Computed values

| formula | symmetry | system | theory | volume [Å³ per atom] | measured |
|---|---|---|---|---|---|
| BaIrTe₃ | Pnma, No. 62 | - | r2SCAN | 30.7 | - |
| Mo3B | I-4m2 | - | r2SCAN | 13.0 | - |
| ScFeCo | Imma, No. 74 | - | r2SCAN | 14.3 | - |
| CaPtGa2O5 | Pnma | - | r2SCAN | 13.0 | - |
| BaCr2ReO6 | P6322 | - | r²SCAN+U | 14.5 | - |
| VMn₃Pd₂ | Cmmm, No. 65 | - | r2SCAN | 14.7 | - |
| Zr₂PNO₅F₆ | I4₁md, No. 109 | - | r2SCAN | 22.7 | - |
| Cu₂MoO₃ | Cm, No. 8 | - | r2SCAN | 11.3 | - |
| CrHfTiO7 | P-3 | - | r²SCAN+rVV10 | 12.7 | - |
| ordered CaSn₀.₅Si₀.₅Te₃ | I4̄2m, No. 121 | - | r2SCAN | 34.7 | - |
| CoIr₂S₅ | I4̄, No. 82 | - | r²SCAN+rVV10 | 17.8 | - |
| LaY₄BiO₁₀ | P1̄, No. 2 | NM calculation | r²SCAN+rVV10 | 14.5 | - |
| AlTi₂N₃ | R3m, No. 160 | - | r2SCAN | 9.9 | - |
| FeRuP₃ | Pnma, No. 62 | - | r²SCAN+rVV10 | 13.2 | - |
| SrTiO₂(TeO₃) | P1̄, No. 2 | - | r2SCAN | 14.5 | - |
| β-Fe₂O(PO₄) | - | - | HSE06 | 11.2 | volume = 11.08 Å³/atom (293 K, diffraction) |